Computed values

When AlGaPAs [P-4m2] (4/4 superlattice) is calculated with PBEsol, the hole eff. mass (directional harmonic avg.) is 0.238 m0. When intermetallic NbMo3 [R-3m] is calculated with LDA, the mean density of states in a window of roughly ±0.4 eV centred on EF is 0.530 states/eV per atom. When TiNbCuRuAl4 [Pmm2] (1/1 superlattice) is calculated with PET-OMAD-S (machine-learned potential), the largest normal-mode wavenumber at the simulation cell's Brillouin-zone center is 382.6 cm⁻¹. We ran PBE+D3(BJ) on a nanosheet of TaS2 (tantalum sulfide) (double layer, 180° relative rotation, S facing a hollow of the other layer) and found that its mean density of states in a window of roughly ±0.2 eV centred on EF is 0.738 states/eV per atom and its bilayer binding energy is 0.548 J/m². We ran r2SCAN on InAl3As2P2 [Pmm2] (2/2 superlattice) and found that its me* is 0.33 m0. We ran PBEsol on ordered SnSe0.5Te0.5 [R-3m] and found that its lattice constant a is 4.332 Å, its unit-cell parameter c is 21.12 Å, its volumetric mass density is 6.444 g/cm³, its ⟨dNN⟩ is 3.025 Å and its Sn–neighbour distance averaged over the 6 closest atoms is 3.060 Å. When ordered WS0.5Se1.5 [P3m1] is calculated with RPBE, the me* is 0.48 m0. When stannite Cu2MnSnSe4 is calculated with PBE, the volume is 24.2 Å3/atom. When Fe2Pt4CuNi [Pmma] (2 + 2 superlattice) is calculated with PW91, the mean density of states in a window of roughly ±0.4 eV centred on EF is 0.823 states/eV per atom, the DOS spin polarization near EF is -53.65 % and the maximum local spin moment is 3.251 μB. When a nanosheet of ordered InSe0.5S0.5 (180°-twisted bilayer, Se-on-In stacking) is calculated with HSE06@PBE (remark: doubtful), the EA is 4.64 eV. We ran optB88-vdW on ScY2GaN4 (scandium yttrium gallium nitride) [R-3m] and found that its me* is 0.32 m0. We ran SevenNet-0 (machine-learned potential) on GaAlO3 (gallium aluminum oxide) [Cm] and found that its formation energy from the elements is -2.46 eV/atom. When La2Bi [I4/mmm] is calculated with PBE (remark: doubtful: it includes the strain energy of another functional's geometry), the formation energy from the elements is -0.73 eV/atom. When AgCuPdSn [Pm] is calculated with PBEsol, the volumetric mass density is 10.38 g/cm³, the ⟨dNN⟩ is 2.724 Å, the lattice constant a is 5.027 Å, the b-axis length is 4.510 Å, the unit-cell parameter c is 5.598 Å and the β (conventional cell) is 91.58 °. When ZnCdHg2S4 (zinc cadmium mercury sulfide) [P3m1] (1/1 superlattice) is calculated with PET-OMat-S (machine-learned potential), the arithmetic mean of the Voigt and Reuss shear moduli is 19.07 GPa, the aggregate Young's modulus Y (VRH) is 51.18 GPa, the elastic tensor component C11 is 76.69 GPa, the elastic tensor component C12 is 42.65 GPa, the elastic tensor component C13 is 36.53 GPa and the elastic tensor component C33 is 102.1 GPa. We ran MACE-MPA-0 (machine-learned potential) on intermetallic NbW [P4/mmm] (3/3 superlattice) and found that its volume is 17.1 Å3/atom. When BaCdBiF [P4/nmm] is calculated with PET-MAD-S 1.6 (machine-learned potential), the volume is 27.0 Å3/atom. We ran r²SCAN+D3(BJ) on a nanosheet of Sb2SSeTe (remark: doubtful: it includes the strain energy of another functional's geometry) and found that its formation energy from the elements is -0.17 eV/atom. We ran PBE+D3(BJ) on a nanosheet of Bi2Te2S (bilayer, 0° twist, Te atop Te) and found that its EA is 4.43 eV. We ran PET-OMat-S (machine-learned potential) on C15 CaAl2 and found that its volume is 21.5 Å3/atom. In the lab, it shows a volume of 21.49 Å³/atom (diffraction). When Zr2SnSiO8 [I-4m2] is calculated with revTPSS (remark: doubtful: it includes the strain energy of another functional's geometry), the formation energy from the elements is -2.71 eV/atom. We ran RPBE on InMnO3 (indium manganese oxide) [P6_3/mmc] (remark: not the ground state; doubtful: it includes the strain energy of another functional's geometry) and found that its formation energy from the elements is -1.46 eV/atom. When a nanosheet of BSb (double layer, 180° relative rotation, Sb facing a hollow of the other layer) is calculated with SCAN, the electron work function is 4.87 eV. We ran PBE+D3(BJ) on a sheet of BiSbSTe2 (two layers, turned 180°, Te over Sb) (remark: doubtful) and found that its EA is 4.37 eV. When Hg2Zn2Se2TeS [P3m1] (2/2 superlattice) is calculated with PBEsol, the formation energy from the elements is -0.36 eV/atom. We ran MACE-MPA-0 (machine-learned potential) on intermetallic AgNi2In [P4/mmm] and found that its arithmetic mean of the Voigt and Reuss shear moduli is 42.69 GPa, its aggregate Young's modulus Y (VRH) is 114.5 GPa, its elastic tensor component C11 is 181.8 GPa, its elastic tensor component C12 is 68.06 GPa, its elastic tensor component C13 is 112.5 GPa and its elastic tensor component C33 is 130.8 GPa. We ran PBE+D3(BJ) on a nanosheet of LaLuGeI2 (180°-twisted bilayer, I-on-Ge stacking) and found that its bilayer binding energy is 0.251 J/m². When ordered W0.5Mo0.5S2 [P-6m2] is calculated with LDA, the volume is 17.1 Å3/atom. We ran TPSS on ZrTiCr2N4 [P4/mmm] (1 + 1 superlattice) and found that its calculated band gap is 0.00 eV. When PbCdSeS [R3m] is calculated with HSE06, the calculated band gap is 1.27 eV. We ran RPBE on sinoite (Si2N2O) and found that its me* is 0.45 m0. We ran PET-OMat-S (machine-learned potential) on TaWN2 [P-6m2] and found that its formation energy from the elements is -0.69 eV/atom.